When InSe (I4/m) is calculated with G0W0 with spin-orbit coupling, the computed band gap is 2.3 eV. In experiments on InSe (phase not stated), the band gap is 1.2 eV (approximate).

When Hf4Zr3GeO16 (P-4m2) is calculated with hybrid DFT (HSE06), the computed band gap is 5.5 eV.

We ran r²SCAN+rVV10 on WSb2F (P1) and found that its computed band gap is 0.0 eV.

When (CH4ON2)2(As4O6) (P4_2/nmc) is calculated with HSE06+D3, the computed band gap is 5.1 eV.

When Sr2SbF (Cmce) is calculated with DFT (r2SCAN), the computed band gap is 1.3 eV.

We ran hybrid DFT (HSE06) on K4Mo2O7(O2) (Cm) and found that its computed band gap is 4.8 eV.

We ran hybrid DFT (HSE06) on zinc blende MgTe and found that its computed band gap is 3.3 eV. Experiment gives MgTe (F-43m) a band gap of 3.6 eV.

We ran hybrid DFT (HSE06) on As2Se3 (R-3m) and found that its computed band gap is 0.8 eV. Measurements on As2Se3 (amorphous) find an optical gap of 1.8 eV (approximate).

When YZn4Ge2 (Pnma) is calculated with DFT (r2SCAN), the computed band gap is 0.0 eV.

We ran r²SCAN+rVV10 on Y2MgS4 (Cmmm) and found that its computed band gap is 0.7 eV. In experiments on Y2MgS4 (monoclinic), the band gap is 2.38 eV.

When BaTiIrO6 (P312) is calculated with hybrid DFT (HSE06), the computed band gap is 2.0 eV.

We ran hybrid DFT (HSE06) on Sr3VSb3 (Cmce) and found that its computed band gap is 0.4 eV.

We ran DFT (r2SCAN) on La2Be2GeSi (Imm2) and found that its computed band gap is 0.0 eV.

When NaOsSiO5 (C2/c) is calculated with hybrid DFT (HSE06), the computed band gap is 2.3 eV.

When PtIrBr7 (Pnma) is calculated with r²SCAN+rVV10, the computed band gap is 1.2 eV.

We ran hybrid DFT (HSE06) on NaCaP (P4/nmm) and found that its computed band gap is 2.1 eV.

When Sr2Gd2O5 (Pbam) is calculated with DFT (r2SCAN), the computed band gap is 3.6 eV.

We ran DFT (r2SCAN) on Fe2Be15B2 (R-3m) and found that its computed band gap is 0.0 eV.

We ran GW (G0W0 from HSE06) on Sc2Ge2TeF13 (P21/c) and found that its computed band gap is 2.7 eV.

We ran DFT (r2SCAN) on Sc6Rh8Ir8Si7 (Fm-3m) and found that its computed band gap is 0.0 eV.

We ran HSE06 with spin-orbit coupling on Ba5Sb2Te4 (R-3m) and found that its computed band gap is 0.0 eV.

When K2Ba3Nb2Re2O13 (I4/mmm) is calculated with DFT (r2SCAN), the computed band gap is 0.0 eV.

We ran hybrid DFT (HSE06) on Al2SbAs (R3m) and found that its computed band gap is 1.2 eV.

When Cu3NiO6 (P2_1/m) is calculated with r²SCAN+U, the computed band gap is 0.0 eV.

We ran DFT (r2SCAN) on Ge2NbO6 (P2_1/c) and found that its computed band gap is 3.5 eV.

When RuXeF7 (P2_1/c) is calculated with r²SCAN+rVV10, the computed band gap is 1.9 eV.

We ran DFT (r2SCAN) on Ti2Nb7S14 (Cmcm) and found that its computed band gap is 0.0 eV.

When Sb2SiS5 (C2/c) is calculated with r²SCAN+rVV10, the computed band gap is 2.2 eV.

We ran DD-RSH-CAM on AlPO4 (P-43m) and found that its computed band gap is 9.1 eV. When AlPO4 (phase not stated) is measured, the optical gap is 8.1 eV.

We ran DFT (r2SCAN) on CaF2 (P-62m) and found that its computed band gap is 7.8 eV. In experiments on CaF2 (Fm-3m), the band gap is 12.0 eV.

We ran hybrid DFT (HSE06) on CaYMnZrO6 (Cc) and found that its computed band gap is 0.5 eV.

When V5Ga2P (I4/mcm) is calculated with hybrid DFT (HSE06), the computed band gap is 0.0 eV.